Simulation summary

crystal, symmetry, method, result, measured
Aurivillius-phase strontium bismuth tantalate, "Cmc2_1, #36", r2SCAN meta-GGA, E_form -2.60 eV/atom, -
tetragonal spinel manganese orthotitanate, -, r2SCAN+U, mean atomic volume 11.7 Å³/atom, volume = 11.64 Å³/atom (diffraction)